At the HSE06 level, B2 TiRu (space group Pm-3m, no. 221) (-3% uniaxial strain along [111]) shows a volume per atom of 14 A^3/atom. Experimentally, unstrained TiRu (Pm-3m) has a volume of 14.42 Å³/atom (diffraction). According to SevenNet-0 (machine-learned potential), Nb6Mn4AgPd (space group I4/mmm, no. 139) has a formation energy of -0.1 eV atom⁻¹. According to PBEsol, MgZnCdO3 (space group P1, no. 1) has a hole effective mass (harmonic mean over directions) of 0.608 m0, an arithmetic mean of the Voigt and Reuss shear moduli of 31.87 GPa, a Hill Young's modulus E_H of 87.89 GPa, a maximum zone-centre phonon frequency ω_max of the modelled cell of 537.6 cm⁻¹, a mixing energy relative to MgZn2O3 and MgCd2O3 in the Cc structure of 6.133 meV atom⁻¹ and a Hill-averaged Poisson ratio of 0.379. At the r2SCAN level, Nb2Hf2GeSi (space group P4mm) shows a N(E) within ~0.2 eV of E_F of 0.642 states/eV per atom. According to LDA, LuTi2Al2Ga2 (space group Imm2, no. 44) has a calculated VBM–CBM gap of 0.0 eV. According to PET-OMat-S (machine-learned potential), ZnB2O4 (space group C2/c, no. 15) (remark: without LO-TO splitting) has a top zone-centre optical mode of 1104 cm⁻¹. According to r2SCAN, In2GaAlSe4 (space group C2, no. 5) (+4.5% biaxial strain in the (001) plane) has an average high-frequency dielectric constant of 8.373 and a polarization-averaged long-wavelength refractive index of 2.894. According to PBEsol, ScSn3C3N (space group Pm, no. 6) has a static dielectric constant κ of 14. At the rVV10 level, Cu2VS4 (space group P-42m, no. 111) (+2.4% biaxial strain in the (001) plane) shows a frequency of the lowest Γ-point optical mode (negative values denote imaginary frequencies) of 76.40 cm⁻¹. According to HSE06, LaPtAl3 (space group I4mm, no. 107) (on the lattice of SrPtAl3) has a N(E) within ~0.2 eV of E_F of 0.397 states/eV per atom. According to HSE06, Au2Ga2S3Se (space group C2, no. 5) has a ⟨d_NN⟩ (Au site, 4-fold coordination) of 2.633 Å. According to PET-OMAD-S (machine-learned potential), antiperovskite Cr3GaN (space group Pm-3m, no. 221) has a volume per atom of 11 A^3/atom. At the GAM level, Ca3AsF3 (space group P21/m, no. 11) shows a calculated smallest direct gap of 0.662 eV. At the PBEsol level, Cd2Zn3S3Te2 (space group R3m, no. 160) (remark: without LO-TO splitting) shows a top zone-centre optical mode of 322 cm⁻¹. At the DD-r²SCANH level, HfSnO4 (space group C2/c, no. 15) (-0.75% biaxial strain in the (100) plane) shows a calculated smallest direct gap of 6.080 eV. According to r2SCAN, ScPt2Cu (space group I4/mmm) has a formation energy of -0.9 eV atom⁻¹. According to PBEsol, CaCu2SiS4 (space group I-42m, no. 121) has a static dielectric constant κ of 11. According to HSE06, theta-Al2O3 (at 1.5 GPa) has a calculated VBM–CBM gap of 6.6 eV. In experiments on Al2O3 (θ, C2/m) at ambient pressure, the band gap is 7.4 eV. According to r²SCAN-L, HfTi2C2 (space group R-3m, no. 166) has a N(E) within ~0.2 eV of E_F of 0.609 states/eV per atom. At the PBEsol level, Ta3MoAu2 (space group Amm2, no. 38) shows a volume per atom of 17 A^3/atom. According to HSE06, PbFe2S4 (space group I4/m, no. 87) has a formation energy of -0.5 eV atom⁻¹. According to HISS, AgLiTe (space group Pnma, no. 62) has a calculated smallest direct gap of 1.945 eV. According to r2SCAN, SbGa2NAs2 (space group Imm2, no. 44) has a N(E) within ~0.2 eV of E_F of 0.286 states/eV per atom. According to PBEsol, CdTl4P4S (space group R3m, no. 160) has an arithmetic mean of the Voigt and Reuss shear moduli of 24.02 GPa, a Hill Young's modulus E_H of 62.93 GPa, an elastic constant C11 of 94.99 GPa, an elastic constant C12 of 39.85 GPa, an elastic constant C13 of 32.08 GPa and an elastic constant C33 of 98.94 GPa. At the r2SCAN level, BaHfBi2 (space group R-3m, no. 166) (+1% biaxial strain in the (0001) plane) shows a volume per atom of 35 A^3/atom. At the PET-OMat-S (machine-learned potential) level, Sn2Ge3Si3 (space group Cm, no. 8) shows a bulk modulus B of 58 GPa. According to PBEsol, FeB-type HfSi (at 2.5 GPa) has a frequency of the lowest Γ-point optical mode (negative values denote imaginary frequencies) of 114.9 cm⁻¹. According to PBEsol, La2PdZnAs2O2 (space group P-4m2, no. 115) (+2.4% biaxial strain in the (110) plane, other dimensions held) (remark: without LO-TO splitting) has a top zone-centre optical mode of 415 cm⁻¹. At the PBEsol level, Mg2Hg2Se3Te (space group P3m1, no. 156) (+2% biaxial strain in the (0001) plane) (remark: without LO-TO splitting) shows a top zone-centre optical mode of 293 cm⁻¹. At the LDA level, NaRa2O6Cl (space group Fm-3m) (remark: doubtful: it includes the strain energy of another functional's geometry) shows a formation energy of -1.6 eV atom⁻¹. According to HSE06, TaNbGe2Si2 (space group Amm2, no. 38) (remark: doubtful: it includes the strain energy of another functional's geometry) has a formation energy of -0.4 eV atom⁻¹. At the r2SCAN level, Fe2Zn2OTe3 (space group C222, no. 21) (remark: doubtful: it relaxed to a cell whose proportions differ from the given one's by over 8%) shows a formation energy of -0.3 eV atom⁻¹.